Calculated properties

trigonal RhSn<sub>4</sub> (P3<sub>1</sub>21); r2SCAN meta-GGA (remark: metallic, and in good metals electrons carry most of the heat); bulk/shear modulus ratio 2.02; longitudinal speed of sound 4.03 km/s; S-wave velocity V<sub>S</sub> 2.20 km/s; mean acoustic wave velocity 2.45 km/s; Debye temperature 256 K; minimum lattice thermal conductivity 0.57 W m-1 K-1; vs measured: Debye temperature 270 K (single crystal, calorimetric, low-temperature specific heat)
La5Mn2B6 (R-3m); r2SCAN meta-GGA; DOS(E<sub>F</sub>) 0.57 per eV per atom
tetragonal Rb<sub>2</sub>NiI<sub>5</sub> (I4mm); HSE06 hybrid DFT; calculated band gap E<sub>g</sub> 0.20 eV
MgZrAl (P-62m); r2SCAN meta-GGA; CIELAB lightness L* 80; CIELAB a* -5; CIE b* 6; C* 7
monoclinic BaTa<sub>2</sub>N<sub>4</sub> (Cc); r2SCAN meta-GGA; 46 component of the elastic stiffness tensor in Voigt notation -0.2 GPa
tetragonal Y<sub>5</sub>AuAl<sub>4</sub> (P4/mmm); r2SCAN meta-GGA; shear modulus μ 35.6 GPa; elastic modulus 91.5 GPa; Poisson ratio (ν) 0.28; mass per unit volume 5.32 g/cm3; bulk modulus (K) 70.5 GPa; universal elastic anisotropy (A<sub>U</sub>) 2.2
monoclinic V<sub>2</sub>Cu (P2<sub>1</sub>/m); r2SCAN meta-GGA; unscreened plasma frequency 3.03 eV; RMS Fermi velocity 2.66 ×10⁵ m/s; interconnect figure of merit ρλ 15.2 ×10⁻¹⁶ Ω m²; lowest plasma frequency ω<sub>p</sub> 2.31 eV; largest principal plasma frequency 3.56 eV; figure of merit ρλ along the optimal transport axis 11.0 ×10⁻¹⁶ Ω m²
triclinic C<sub>17</sub>H<sub>14</sub>O<sub>3</sub> (P-1); r2SCAN+rVV10; ΔE<sub>hull</sub> 227 meV per atom; cohesive energy of the solid 5.20 eV atom⁻¹; mass per unit volume 1.44 g/cm3
C14H12Cl2N2O2Os (C2/c); r2SCAN+rVV10 shifted to the HSE06 gap; direct absorption edge (α = 1 μm⁻¹) 3.23 eV; calculated absorption onset relative to the band gap 0.01 eV; direct absorption edge (α = 10 μm⁻¹) 4.04 eV; linear absorption coefficient (direct transitions, 589 nm) 0.00 per μm; ideal PCE at 0.5 μm absorber thickness (direct transitions only) 2.4 %
Pt8Cu2Al (C2/m); r2SCAN meta-GGA; atomic volume 14.5 Å3/atom
MnVO4 (Imma); r2SCAN+U; E(VB) − E(VB−1) in the spin channel of the valence-band maximum 0.00 eV
SrNi6Ga12 (R-3m); r2SCAN meta-GGA; imaginary part of the dielectric constant due to interband transitions at 3 eV 18; imaginary part of the dielectric constant due to interband transitions at 5 eV 8.3
trigonal SrMn(PO<sub>4</sub>)<sub>2</sub> (P-3); r2SCAN+U; linear pressure coefficient of E<sub>g</sub> 22.2 meV/GPa; calculated hydrostatic deformation potential of the gap (dE_g/dlnV) -1.43 eV; calculated logarithmic volume derivative of the minimum direct bandgap -1.67 eV; log-log slope of magnetic moment versus volume 0.16; bulk modulus (K) 64.4 GPa
rhombohedral Au<sub>2</sub>GaSb (R3m); r2SCAN meta-GGA; shear modulus μ 16.3 GPa; elastic modulus 46.1 GPa; Poisson ratio (ν) 0.41; mass per unit volume 11.4 g/cm3; bulk modulus (K) 88.1 GPa; universal elastic anisotropy (A<sub>U</sub>) 1.3
Mg3Cu8Sn (R3m); r2SCAN meta-GGA (remark: metallic, and in good metals electrons carry most of the heat); bulk/shear modulus ratio 2.47; longitudinal speed of sound 4.96 km/s; S-wave velocity V<sub>S</sub> 2.55 km/s; mean acoustic wave velocity 2.85 km/s; Debye temperature 351 K; minimum lattice thermal conductivity 0.96 W m-1 K-1
monoclinic RbCuFe<sub>2</sub>Br<sub>8</sub> (C2/m); r2SCAN+U+rVV10; average spin moment m<sub>s</sub> per Fe site including the moments it induces 5 Bohr magnetons
trigonal NiPtF<sub>6</sub> (P-31c); HSE06 hybrid DFT; calculated band gap E<sub>g</sub> 4.24 eV
tetragonal TiVMo<sub>6</sub> (P4/mmm); r2SCAN meta-GGA; DOS(E<sub>F</sub>) 0.55 per eV per atom
Rb2NiRhF6 (I4/mmm); r2SCAN+U; average spin moment m<sub>s</sub> per Ni site including the moments it induces 2 Bohr magnetons; average spin moment m<sub>s</sub> per Rh site including the moments it induces 1 Bohr magnetons
tetragonal Sn<sub>3</sub>Bi (P4/mmm); r2SCAN+rVV10; optical reflectivity R at 450 nm 92 %; optical reflectivity R at 550 nm 92 %; optical reflectivity R at 633 nm 92 %; optical reflectivity R at 650 nm 92 %
MnPdO6 (P1); r2SCAN+rVV10; 11 component of the elastic stiffness tensor in Voigt notation 49.0 GPa; 12 component of the elastic stiffness tensor in Voigt notation 23.6 GPa; 13 component of the elastic stiffness tensor in Voigt notation 31.3 GPa; 22 component of the elastic stiffness tensor in Voigt notation 139 GPa; 23 component of the elastic stiffness tensor in Voigt notation 64.6 GPa; 33 component of the elastic stiffness tensor in Voigt notation 146 GPa
TaPt4Be3 (P4/mmm); r2SCAN meta-GGA; imaginary part of the dielectric constant due to interband transitions at 0.5 eV 34; imaginary part of the dielectric constant due to interband transitions at 0.75 eV 26; imaginary part of the dielectric constant due to interband transitions at 1 eV 27; imaginary part of the dielectric constant due to interband transitions at 1.25 eV 27; imaginary part of the dielectric constant due to interband transitions at 1.5 eV 28; imaginary part of the dielectric constant due to interband transitions at 2 eV 22
RbLi2TeCl (I4mm, tetragonal); r2SCAN+rVV10; valence-band hole effective mass within the ab plane 0.74 m_e
hexagonal Y<sub>3</sub>RhIn<sub>2</sub>Al<sub>3</sub> (P-62m); r2SCAN meta-GGA; imaginary part of the dielectric constant due to interband transitions at 0.5 eV 40; imaginary part of the dielectric constant due to interband transitions at 0.75 eV 34; imaginary part of the dielectric constant due to interband transitions at 1 eV 25; imaginary part of the dielectric constant due to interband transitions at 1.25 eV 19; imaginary part of the dielectric constant due to interband transitions at 1.5 eV 18; imaginary part of the dielectric constant due to interband transitions at 2 eV 21
rhombohedral AgBi<sub>2</sub>IrO<sub>6</sub> (R3); r2SCAN meta-GGA; mean net atomic charge of Ag from Bader analysis 0.66 e; mean net atomic charge of Bi from Bader analysis 2.02 e; mean net atomic charge of Ir from Bader analysis 1.82 e; mean net atomic charge of O from Bader analysis -1.09 e
tetragonal Ba<sub>2</sub>CuUO<sub>6</sub> (I4/m); r2SCAN+U; largest on-site spin moment (sphere-integrated) 0.69 Bohr magnetons
monoclinic CsIn<sub>5</sub>Br<sub>6</sub> (C2/m); r2SCAN+rVV10 shifted to the HSE06 gap; n<sub>b</sub>(589 nm) 2.49; principal refractive index at 589 nm (axis inclined 21° to c) 2.50; refractive index for 589 nm light polarised at an angle of 36° to the a-axis 2.51
tetragonal BaMgRuGa<sub>2</sub> (P4/mmm); r2SCAN meta-GGA; absorption cross section per unit volume of a small sphere in water from 400 to 700 nm 10 μm²/μm³; absorption cross section per unit volume of a small sphere in water from 700 to 1350 nm 3.5 μm²/μm³
triclinic Mn<sub>2</sub>Al<sub>13</sub> (P-1); r2SCAN meta-GGA; total magnetic moment per atom 0.00 μ_B/atom
monoclinic Cu<sub>3</sub>SiSeS<sub>3</sub> (Cm); r2SCAN meta-GGA; shear modulus μ 31.9 GPa; elastic modulus 85.1 GPa; Poisson ratio (ν) 0.33; mass per unit volume 4.51 g/cm3; bulk modulus (K) 85.9 GPa; universal elastic anisotropy (A<sub>U</sub>) 0.96
orthorhombic BaSrZnO<sub>3</sub> (Cmcm); r2SCAN + SOC; hole-band spin splitting 0.00 meV; spin-splitting parameter α of the valence band 0.00 eV Å; spin-orbit-induced spin splitting in the conduction band 0.00 meV; CB spin-splitting coefficient α 0.00 eV Å
triclinic C<sub>11</sub>H<sub>17</sub>ClO<sub>2</sub> (P-1); r2SCAN+rVV10; carbon 2p occupation number per atom 2.9; mean energy of the filled carbon 2p states measured from the valence band edge -4.62 eV; hydrogen 1s occupation number per atom 0.7; mean energy of the filled hydrogen 1s states measured from the valence band edge -5.02 eV; oxygen 2p occupation number per atom 4.7; mean energy of the filled oxygen 2p states measured from the valence band edge -3.95 eV